DFT (r2SCAN) gives Cs2ScH2P2O6Cl (space group P-3, trigonal) a heat of formation of -2.32 eV atom⁻¹. DFT (r2SCAN) gives TiZn2GeN4 (space group I-4, tetragonal) a heat of formation of -0.67 eV atom⁻¹. DFT (r2SCAN) gives AlCoScB6 (space group Pmma, orthorhombic) a heat of formation of -0.47 eV atom⁻¹. DFT (r2SCAN) predicts that BiLaO4 (space group Cmc21, orthorhombic) has a heat of formation of -2.13 eV atom⁻¹. hybrid DFT (HSE06) gives Ga3O3N (space group P63/m, hexagonal) a heat of formation of -1.48 eV atom⁻¹. r2SCAN+rVV10 gives magnesium indium sulfide (space group C2/m, monoclinic) a heat of formation of -1.00 eV atom⁻¹. DFT (PBEsol) gives TaMg2LaN4 (space group P3121, trigonal) a heat of formation of -1.18 eV atom⁻¹. DFT (r2SCAN) gives Y3O2Cl (space group P63/mmc, hexagonal) a heat of formation of -2.49 eV atom⁻¹. r2SCAN+rVV10 predicts that Tl2GeCl6 (space group Fm-3m, cubic) has a heat of formation of -1.19 eV atom⁻¹. r2SCAN+rVV10 predicts that CdGa2SiAs4 (space group I-42m) has a heat of formation of -0.30 eV atom⁻¹. DFT (r2SCAN) predicts that RuTiYO6 (space group Pna21, orthorhombic) has a heat of formation of -2.66 eV atom⁻¹. r2SCAN+rVV10 gives B2 CuY a heat of formation of -0.21 eV atom⁻¹. Experimentally, it has a formation enthalpy of -39 kJ/mol. hybrid DFT (HSE06) gives hexagonal GaInO3 a heat of formation of -1.79 eV atom⁻¹. DFT (r2SCAN) predicts that GaLuO3 (space group R-3c, rhombohedral) has a heat of formation of -2.84 eV atom⁻¹. DFT (r2SCAN) gives Ba3C4N2 (space group P21/c) a heat of formation of -0.53 eV atom⁻¹. hybrid DFT (HSE06) gives ordered Ga0.2Al0.8As (space group I-4, tetragonal) a heat of formation of -0.58 eV atom⁻¹.